Calculated properties

| formula | space group | system | theory | remark | result | experiment |
|---|---|---|---|---|---|---|
| L11 CoPt | - | - | MACE-MPA-0 (machine-learned potential) | - | bulk modulus 237 GPa | - |
| As2Ga3P | P3m1 | - | B3LYP | - | computed smallest direct gap 1.640 eV | - |
| scandium aluminate | R-3 | R3 order with 57% unlike pairs | PBEsol | - | energy relative to the R3c order 13.57 meV/atom | - |
| Ge2PbSi | P3m1 | +0.8% biaxial strain in the (0001) plane | PBE | - | volume 28 Å³/atom | - |
| AsH3Mg3 | Pm-3m | - | PBEsol | - | hole mass (harmonic mean over directions) 0.648 m_e; shear modulus (Hill average) 34.99 GPa; Young's modulus (Hill average) 84.93 GPa; elastic constant C11 109.5 GPa; elastic constant C12 19.41 GPa | - |
| wurtzite zinc oxide | P6_3mc | +3.6% shear strain between [0001] and [11-20] | rigid-ion Morse (force field) | - | energy relative to the unstrained cell 2.031 meV/atom; shear stress 1.568 GPa | - |
| wurtzite AlN | P63mc | - | LDA | - | volume 10 Å³/atom | volume 10.43 Å³/atom (diffraction) |
| CuORb | I4/mmm | - | PBE+D3(BJ) | doubtful: it includes the strain energy of another functional's geometry | formation energy -0.9 eV/atom | - |
| copper gallium sulfide | P3m1 | - | PBE | - | volume 20 Å³/atom | CuGaS2 (I-42d): volume 18.72 Å³/atom (diffraction) |
| B2FeNi | P2_1/m | +1.6% uniaxial strain along [001], other dimensions held | PBEsol | - | density of states within about 0.2 eV of the Fermi level 0.454 states/eV per atom; energy relative to the unstrained cell 2.378 meV/atom; uniaxial stress, positive in tension 5.578 GPa | - |
| InO7ScSi2 | C2 | - | SevenNet-0 (machine-learned potential) | without LO-TO splitting | highest zone-center phonon 1106 cm-1 | - |
| Fe4Mn3Ni | C2/m | - | RPBE | doubtful: it includes the strain energy of another functional's geometry | formation energy 0.1 eV/atom | - |